First-principles data

B2 P1 Sb1 (R3m), at 8 GPa; MACE-MPA-0 (machine-learned potential); average volume per atom: 14.3 A^3/atom
Mn-Ni-Hg-Al compound Mn₂NiHgAl₄ (Pmmm); PET-OMat-S (machine-learned potential); K0: 117 GPa
ordered MoS₀.₂₅Se₁.₇₅ (P3m1), +0.8% biaxial strain in the (0001) plane; optB88-vdW; hole conductivity effective mass (directional harmonic mean): 0.992 m_0
fluorite-type cobalt disilicide (Fm3̄m); AM05 (remark: without LO-TO splitting); top zone-centre optical mode: 356 cm⁻¹
FeYAsS (P4/nmm), spins alternating (001) planes; DFT (PBE); density of states within about 0.4 eV of the Fermi energy: 0.596 states/eV per atom; maximum site-projected spin moment: 1.919 μB; E − EFM (reference started ferromagnetic): 2.07 meV per Fe atom
hafnium tantalum aluminum carbide HfTaAlC (P3̄m1), +2.4% uniaxial strain along [0001]; DFT (PBE); average volume per atom: 15.7 A^3/atom
wurtzite copper(I) iodide, +0.8% uniaxial strain along [0001]; WC; average volume per atom: 26.8 A^3/atom; vs observed: unstrained CuI (P63mc): volume = 28.51 Å³/atom (diffraction)
ε-TiH2 (I4/mmm), -1.6% biaxial strain in the (001) plane; r2SCAN meta-GGA; lattice strain perpendicular to the (001) planes: 2.554 %
body-centered tetragonal zinc oxide, +2% uniaxial strain along [001]; DFT (PBE); lattice parameter a: 5.572 Å; cell length c: 3.353 Å; density ρ: 5.192 g/cm^3; average nearest-neighbour interatomic distance: 1.977 Å; distance from zinc to the closest atom in its first coordination shell: 1.977 Å; longest Zn bond length in the first coordination shell: 2.046 Å; vs observed: unstrained ZnO (hexagonal, P63mc): density = 5606 kg/m³ (293 K)
manganese ruthenium indium carbide Mn₃Ru₃In₂C₂ (Pmmm); DFT (PBEsol) (remark: not the ground state); average volume per atom: 12.7 A^3/atom
yttrium chromite (YCrO₃) (R3̄c), -1.5% biaxial strain in the (0001) plane, other dimensions held; DFT-LDA; maximum site-projected spin moment: 2.429 μB; vs observed: unstrained YCrO3 (orthorhombic perovskite, Pnma): ordered moment = 3 μB (for Cr, neutron diffraction)
ordered AgZn₀.₅Hg₀.₅AsS₃ (P1); r2SCAN meta-GGA; me*: 0.57 m_0
potassium hexachlorostannate (K₂SnCl₆) (Fm3̄m), -1.2% uniaxial strain along [110]; r2SCAN meta-GGA (remark: doubtful); hole conductivity effective mass (directional harmonic mean): 1.167 m_0
Hf2 S3 Se3 Sn1, sheet; DFT (PBEsol) (remark: doubtful); electron affinity (EA): 5.74 eV
magnesium manganese selenide MgMn₂Se₄ (Fd3̄m); DFT (PBE) (remark: doubtful); density of states within about 0.4 eV of the Fermi energy: 0.725 states/eV per atom; near-EF spin polarization: -58.10 %
M'-YTaO4 (P2/c), -2.4% biaxial strain in the (001) plane; DFT (PBE); average volume per atom: 12.2 A^3/atom; vs observed: unstrained YTaO4 (P2/c): volume = 12.22 Å³/atom (diffraction)
zirconium cobalt silicide ZrCoSi₂ (P4/mmm); PET-OMat-S (machine-learned potential); C44: 65.92 GPa; Poisson's ratio νH in the Hill approximation: 0.322; isotropic aggregate VP: 5.836 km/s; speed of sound (shear waves, polycrystal): 2.992 km/s; Debye temperature ΘD from the average sound velocity: 411.1 K
Ti2SSe3 (P3m1); optB88-vdW (remark: doubtful: it includes the strain energy of another functional's geometry); formation energy per atom: -1.24 eV per atom
ordered Zr₀.₅Ti₀.₅Si₀.₅Ge₀.₅ (Pm), at 8 GPa; DFT (PBEsol); density of states within about 0.2 eV of the Fermi energy: 0.498 states/eV per atom
ordered In₀.₇₅Ga₀.₂₅Te₀.₃₇₅Se₀.₆₂₅ (Pm); DFT (PBE); calculated smallest valence-to-conduction band gap at the same k-point: 0.233 eV
yttrium indium nitride YInN₂ (R3̄m); SCAN (remark: doubtful: it includes the strain energy of another functional's geometry); formation energy per atom: -0.95 eV per atom
lanthanum niobate (LaNbO₄) (P4̄m2); DFT-LDA; calculated smallest valence-to-conduction band gap at the same k-point: 2.011 eV; vs observed: LaNbO4 (monoclinic fergusonite, C2/c): band gap = 4.35 eV (powder, UV-vis diffuse reflectance)
potassium scandium bromide KScBr₄ (Cmmm); SevenNet-0 (machine-learned potential); average volume per atom: 37.4 A^3/atom
RuCoNi2Si8 (P4mm); PET-OMat-S (machine-learned potential) (remark: without LO-TO splitting); top zone-centre optical mode: 373 cm⁻¹